Task: estimate the GW (G0W0@PBE) result for Na2BiSbO6 in R3 (+1% biaxial strain in the (0001) plane).
Answer: calculated smallest valence-to-conduction band gap at the same k-point 3.210 eV

Task: estimate the DFT (PBEsol) result for Cd₃SSeTe in No. 156.
Answer: volume 28.9 Å³/atom

Task: estimate the PBE0@PBE result for PbZnSSe in No. 156 (remark: doubtful: the step to a band edge, which was taken from another method's bands, may not hold here).
Answer: calculated smallest valence-to-conduction band gap at the same k-point 1.130 eV

Q: What does GW (G0W0@PBE) give for AlPO4 in I-4 (-1% biaxial strain in the (001) plane)?
A: The calculated smallest valence-to-conduction band gap at the same k-point is 9.108 eV.

Task: estimate the PW91 result for B2 RuSi ((110)-plane biaxial strain: +3%, cell clamped out of plane).
Answer: near-Fermi-level density of states (DOS, window half-width ≈ 0.2 eV) 0.153 states/eV per atom, avg. Fermi velocity vF 7.820 10⁵ m/s, strain energy 34.87 meV/atom and average in-plane normal stress (+ tensile, − compressive) 14.03 GPa

Q: What does SevenNet-0 (machine-learned potential) give for HfZrC2O8 in I-4m2?
A: The volume is 9.7 Å³/atom.

Task: estimate the revPBE+D3(BJ) result for Ge₂N₂O in No. 36 (-3% (010) biaxial strain).
Answer: calculated band-gap energy 3.11 eV

Task: estimate the EAM (force field) result for CoCu in No. 59 (remark: without LO-TO splitting).
Answer: highest Γ-point phonon frequency 301 cm^-1

Q: What does MACE-MPA-0 (machine-learned potential) give for Pb4C3Ge in P-43m?
A: The frequency of the lowest Γ-point optical mode (negative values denote imaginary frequencies) is 63.66 cm^-1.

Task: estimate the GFN1-xTB (tight binding) result for CoPtNi₂Si₄ in No. 6 (uniaxial strain ε = +0.8% along [100]) (remark: doubtful: it relaxed to a cell whose proportions differ from the given one's by over 8%).
Answer: volume 14.0 Å³/atom

Task: estimate the PBE+D3(BJ) result for ReMoS2Te2 in P3m1.
Answer: formation energy -0.33 eV per atom

Task: estimate the DFT (PBE) result for MgY₄ScOs₂ in No. 166.
Answer: near-Fermi-level density of states (DOS, window half-width ≈ 0.2 eV) 0.828 states/eV per atom

Task: estimate the HSEsol result for GaAlN₂ in No. 12 (at the lattice parameters of ScAlN₂).
Answer: calculated band-gap energy 2.13 eV

Q: What does non-SCC DFTB (tight binding) give for alpha-quartz SiO2 in P3121 (-2.4% biaxial strain in the (0001) plane)?
A: The volume is 11.7 Å³/atom.
Measurements on unstrained SiO2 (P3221) find a volume of 12.58 Å³/atom (298 K, diffraction).

Task: estimate the DFT (PBE) result for ScInN2 in R-3m (+2.4% uniaxial strain along [1-100]).
Answer: frequency of the lowest Γ-point optical mode (negative values denote imaginary frequencies) 113.0 cm^-1 and mean high-frequency relative permittivity 9.373

Q: What does GLLB-SC give for a 2D sheet of Mg₂SnSe₆S?
A: The hole eff. mass (directional harmonic avg.) is 0.670 mₑ.